crystal	symmetry	case	method	remark	result	lab value
ordered Sn0.375Si0.125Ge0.5	P-43m	-	HSE06	-	Γ-point frequency of the computational cell's topmost phonon branch 357.8 cm^-1; excess enthalpy over a mechanical mixture of F-43m SiGe and F-43m SnGe 33.18 meV/atom	-
Zr3MoPd2Si3	Amm2	-	PET-OMat-S (machine-learned potential)	-	volume 16.7 A^3/atom	-
Sr2GaO4	I4/mmm	-	r2SCAN	without LO-TO splitting	top zone-centre optical mode 616 cm^-1	-
Ag2CuIn	Pmmm	-	PET-OMat-S (machine-learned potential)	doubtful	bulk modulus B 89 GPa	-
ordered SnSe0.75Te0.25	R-3m	-	HSE06	-	ΔHf -0.36 eV atom⁻¹	-
CrCl3	R-3c	-	PBEsol	-	largest single-site spin moment (m_max) 2.603 Bohr magnetons	CrCl3 (R-3): ordered moment 2.86 μB (for Cr, at 5.5 K, by neutron diffraction, on a single crystal)
CaCuSn	P4/nmm	-	HSE06	-	lowest optical-branch frequency at the BZ center (negative for an imaginary mode) 53.74 cm^-1	-
Cu2CaSiS4	I-42m	-	LDA	-	ΔHf -0.98 eV atom⁻¹	-
PbHg3TeSe3	Cm	lattice parameters set to CdHg3TeSe3 values	LDA+U	-	calculated E_gap 0.64 eV	-
SrRuGa	P4/nmm	-	r2SCAN	-	(ρλ)_c 36.93 10⁻¹⁶ Ω m²	-
Pt2Zn4AlSi	P-6m2	-	LDA	-	calculated E_gap 0.00 eV	-
ordered Zr0.5Ti0.5Te2	C2/m	-	HSE06+D3(BJ)	-	volume 26.1 A^3/atom	-
ordered SnS1.5Te0.25Se0.25	Cm	-	LDA	-	ΔHf -0.39 eV atom⁻¹	-
CdSnZn2Te4	I-4	under uniaxial strain of -0.75% in the [001] direction	LDA	-	strain-induced change in total energy 0.095 meV/atom; uniaxial stress (+ tensile, − compressive) -0.121 GPa	-
Ta2Se5	Cmmm	-	r2SCAN	-	density 6.333 g/cm³; average distance from each atom to its closest neighbor 2.502 Å; length of lattice vector a 5.135 Å; unit-cell parameter b 15.53 Å; c 4.977 Å; d_avg (Se site to first-shell neighbours) 2.540 Å	-
Pt5Ag	P4/mmm	-	MACE-MPA-0 (machine-learned potential)	-	lowest optical-branch frequency at the BZ center (negative for an imaginary mode) 42.28 cm^-1	-
zinc-blende InN	-	under uniaxial strain of -1% in the [110] direction	SOGGA11	-	volume 15.7 A^3/atom	unstrained InN (P63mc): volume 15.39 Å³/atom (diffraction)
Hf2ZrSe4Te2	P3m1	-	rVV10	-	ΔHf -1.12 eV atom⁻¹	-
RbFeS2	C2/c	-	HSE06	-	density 2.995 g/cm³; average distance from each atom to its closest neighbor 2.574 Å; length of lattice vector a 7.385 Å; unit-cell parameter b 11.93 Å; c 5.593 Å; cell angle beta (conventional cell) 112.3 degrees	density 3.21 g/cm³ (X-ray density, X-ray diffraction), a = 7.223, b = 11.725, c = 5.43 Å (diffraction, on the paper's own axes)
SiAsS	P-1	+2.4% uniaxial strain along [100]	r²SCAN+D3(BJ)	-	volume 23.3 A^3/atom	-
MgZn8	I4/mmm	-	PBEsol+D3(BJ)	-	volume 14.0 A^3/atom	-
Ba4Au	Pm-3m	-	r2SCAN	without LO-TO splitting	top zone-centre optical mode 97 cm^-1	-
Ag3Cu2	Fmmm	-	PBEsol	-	volume 14.6 A^3/atom	-
Pb6HfO8	Fm-3m	-	r2SCAN	-	calculated E_gap 0.47 eV	-
Mg2Cu3P	R-3m	-	r2SCAN	-	D(E) averaged from about 0.2 eV below to about 0.2 eV above EF 0.244 states/eV per atom	-
InSe	C2/m	biaxially strained by -0.75% in the (100) plane	optB88-vdW	doubtful: it relaxed to a cell whose proportions differ from the given one's by over 8%	volume 27.1 A^3/atom	-
GeI2	R-3m	-	RS-DDH+SOC	-	calculated E_gap 2.55 eV	GeI2 (P-3m1): band gap 2.59 eV (optical measurement)
ordered LiIn0.5Al0.5Te2	I-4	-	r2SCAN	-	me* 0.53 m_e	-
LaPbSbO6	P312	-	revTPSS	doubtful: it includes the strain energy of another functional's geometry	ΔHf -1.88 eV atom⁻¹	-
CsTaOBrCl3	P1	-	r2SCAN	-	Γ-point frequency of the computational cell's topmost phonon branch 634.2 cm^-1; excess enthalpy over a mechanical mixture of C2 CsTaOCl4 and C2 CsTaOBr4 4.607 meV/atom	-
LuAlNb2O8	Cm	-	PBEsol	doubtful	directionally averaged hole effective mass (harmonic mean) 4.625 m_e	-
MnOsSi4	P4/mmm	-	rSCAN	-	D(E) averaged from about 0.2 eV below to about 0.2 eV above EF 0.363 states/eV per atom	-